rev-vdW-DF2//r²SCAN+rVV10 gives the reaction O-H* + GaEt3 → O-GaEt2* + C2H6 (first ligand exchange) on hydroxylated β-Ga2O3(010), with 5.8 terminal OH and 5.8 bridging OH per nm² (1.37 nm² cell) (remark: not checked against measurements) a ΔE<sub>ads</sub> before reaction (negative if bound) of -1.05 eV, a reaction energy from separated reactants to separated products of -1.50 eV, an overall reaction energy at the best site found, separated reactants to separated products of -1.94 eV, an E<sub>rxn</sub> with the gaseous product still adsorbed, relative to the separated reactants of -1.71 eV and an energy required to desorb the gaseous product of 0.22 eV. r2SCAN meta-GGA predicts that CaZn<sub>2</sub>Al<sub>2</sub> [I4/mmm] has a unit-cell parameter a of 4.1043 angstrom and a c of 11.2719 angstrom. In the lab, it shows a = 4.127, c = 11.671 Å. HSE06 hybrid DFT gives the (V<sub>Ga</sub> + O<sub>As</sub>) complex in zinc-blende gallium arsenide [F-43m] (charge 0, spin 1, about Cs symmetry, nucleus: As with 4 Ga at 2.45 to 2.48 Å, 4.11 Å from the atom with the most spin, mean of 2 alike) a ⁷⁵As NQCC of 16.8 MHz, a η<sub>EFG</sub> of 0.35, a site spin magnetisation (Voronoi-cell integration) of 0.042 electrons, a PAW-sphere s spin population of the atom of 0.001 electrons and a p-orbital spin population in the atom's PAW sphere of 0.025 electrons. HSE06 on r²SCAN geometries gives an O atom (bonded to 2 In, 1 Ga and 1 Zn; 3.22 Å from the defect) at interstitial H (charge -1; as H on metal; nearest metals Zn at 1.6 Å, Ga at 1.8 Å, Ga at 2.7 Å, In at 3.1 Å and Ga at 3.3 Å) in amorphous InGaZnO<sub>4</sub> (remark: such values missed their lab check; a learned potential made the glass; usually not the lowest form at this charge; the sign means little, as η is near 1) a ¹⁷O quadrupole coupling C_Q (eQV_zz/h) of -3.05 MHz. optB88-vdW//rev-vdW-DF2 gives CNH(ads) → CN(ads) + H(ads) on Si-terminated IrSi(011) (axes b < a < c) (remark: the same calculation in rev-vdW-DF2 missed its lab check) an intrinsic activation energy of the surface step, from the adsorbed reactant of 1.33 eV. r2SCAN meta-GGA predicts that a Zn atom (bonded to 4 O; 1.86 Å from the defect) at an O vacancy (charge +2; the missing O was bonded to 2 In and 2 Zn; nearest metals Zn at 1.9 Å, In at 2.2 Å, In at 2.3 Å, Zn at 2.5 Å and In at 3.6 Å) in amorphous In-Ga-Zn oxide (In:Ga:Zn = 3:1:2) (remark: such values missed their lab check; a learned potential made the glass) has a ⁶⁷Zn quadrupole coupling constant (C_Q) of 32.9 MHz and a quadrupolar asymmetry of 0.69. DFT (PBEsol) predicts that C occupying an interstitial site at a ⟨100⟩ dislocation of edge character in molybdenum [Im-3m] (b = ⟨100⟩, line direction ⟨011⟩, slip plane (011), defect spacing of 8.9 Å along the line) (remark: the same calculation in r2SCAN missed its lab check in other metals) has a dislocation binding energy E<sub>b</sub> (E<sub>b</sub> > 0 means attraction) of 2.57 eV. r²SCAN+rVV10 gives the etch step (*Si)3Si(NH2) + HCl(g) → (*Si)2SiCl(NH2) + *SiH (HCl breaking the Si-Si back bond) on Si(111):H (1 H per top Si) (cell area 1.15 nm²) a length of the new silicon–chlorine bond in the reaction product of 2.10 angstrom and a length of the new silicon–hydrogen bond in the reaction product of 1.49 angstrom. HSE06 + Boltzmann transport with a constant relaxation time predicts that YRe2 [P63/mmc] (r2SCAN structure) (remark: the same calculation in r2SCAN missed its lab check on Hall coefficients for a constant mean free path; the mean Hall coefficient's sign depends on the scattering that is assumed) has a low-field Hall coefficient R<sub>0</sub> for H ∥ a at T = 295 K of -0.813 ×10⁻¹⁰ m³/C, an ordinary Hall resistivity per unit field ρ<sub>H</sub>/B at 295 K for weak B along c (negative for electron-like conduction) of 6.73 ×10⁻¹⁰ m³/C and an orientation-averaged normal Hall coefficient at 295 K (low field, negative for n-type conduction) of 1.70 ×10⁻¹⁰ m³/C. PBE0-D3(BJ) on r²SCAN+rVV10 geometries gives the reaction B-O + HF → B-F + H-O of one molecule with one B-O bond in borophosphosilicate glass with three B and two P to 14 Si (modelled as Si28B6P4O75) (at one 1.35 Å bond picked as typical, with the attacked B bonded to 3 O, and the leaving O to 1 B and 1 Si at an angle of 142° to the bond) (remark: the same calculation in r2SCAN+rVV10 missed its lab check on reaction energies; the glass is a bond-switching model) a reaction energy relative to the gas-phase molecule and the pristine glass (negative = exothermic) of -0.25 eV. LAK with a full core hole on r²SCAN geometries gives an O atom (of a hydroxyl; neighbours Zn at 2.14 Å (which has 5 O), In at 2.18 Å (6 O), In at 2.37 Å (6 O); H at 0.967 Å; 0.97 Å from the defect) at interstitial H (charge +1; as a hydroxyl; nearest metals Zn at 2.5 Å, Zn at 2.6 Å, In at 2.7 Å, In at 2.8 Å and Ga at 2.9 Å) in amorphous mixed oxide of indium, gallium and zinc in the atomic proportions 1:1:2 (remark: such values missed their lab check; a learned potential made the glass; includes a lasting rearrangement of the glass) an O K-edge absorption onset shift relative to the same atom without the defect of 1.58 eV and an O K-edge NEXAFS centroid shift referenced to the same atom without the defect of 1.01 eV. transition-state theory on HSE06-D3(BJ)//r²SCAN+rVV10 gives the reaction Ru(tmm)(CO)3 → RuC7H6O3(CH3)* (in which the surface's Si-C bond parts, with what it took from the surface in brackets; Ru(tmm)(CO)3 = tricarbonyl(trimethylenemethane)ruthenium) on a-SiO<sub>2</sub> with a Si-CH<sub>3</sub> coverage of 4.1 nm⁻² (1.45 nm² surface unit cell, gas-phase pressure of 10 Pa) (remark: r2SCAN+rVV10 missed its lab check on sticking probabilities; may include the release of crowding strain; one patch of a glass that a learned potential made; the saddle may be that of another motion; the slab may have a lower form; with estimated vibrations) a lg(k/s⁻¹) for the reaction starting from the adsorbed state, 250 °C of -19.9. transition-state theory on optB88-vdW//r²SCAN+rVV10 gives the reaction Ru(dmpd)2 → C14H21Ru* + H* (by C-H scission; Ru(dmpd)2 = bis(2,4-dimethylpentadienyl)ruthenium) at a full inhibitor layer of acetic acid (bound by AcOH → C2H3O2* + ½ H2; 7.6 per nm²), less one molecule per cell, on clean (0001) facet of Ru (1.57 nm² surface unit cell, gas-phase pressure of 10 Pa) (remark: not checked against measurements; with estimated vibrations) an Arrhenius E<sub>a</sub> of the reaction from the adsorbed state at 250 °C of 1.79 eV, a lg(k/s⁻¹) for the reaction starting from the adsorbed state, 250 °C of -4.9 and a log10 of the reaction probability per surface collision at 250 °C of -17.7. DFT-LDA gives Gd,Ta-codoped polar orthorhombic HfO<sub>2</sub> (Pca2₁) with 12.5% Gd and 12.5% Ta on the cation sites (no applied stress, one SQS realization with cell contents Hf<sub>24</sub>Gd<sub>4</sub>Ta<sub>4</sub>O<sub>64</sub>) (remark: not checked against measurements) a direction-averaged optical permittivity of 5.25. RPBE ΔSCF on r²SCAN+rVV10 geometries gives a surface Al atom (bonded to 6 Ru and 2 Al, and to Mo of the adsorbate; 0.3 Å below the adsorbate-free surface's top heavy atom) beside intact adsorbed MoCl5 on pristine RuAl(110) (surface coverage 1.00 nm⁻²) (remark: its lab check passed, but had no case like this; its calibration, in a metal, may not carry over; at best metastable, as a reacted form is lower) a BE(Al 2p3/2) relative to the Fermi edge with single-line experimental calibration of 71.53 eV. DFT (PBEsol) predicts that polar orthorhombic (Pca21) ZrO2 with Fe on 18.8% of the cation sites and compensating vacancies on 4.69% of the O sites (stress-free, one quasi-random Zr26Fe6O61 cell, uniform polarization reversal through the tetragonal structure) (remark: not checked against measurements; includes an atom's hop to another site; an electronic state is unsure) has an end-point energy difference of the switching path (final minus initial) at fixed dopant arrangement of -22.6 meV per formula unit and a P<sub>s</sub> = ΔP/2 along the c axis of 36.5 μC/cm².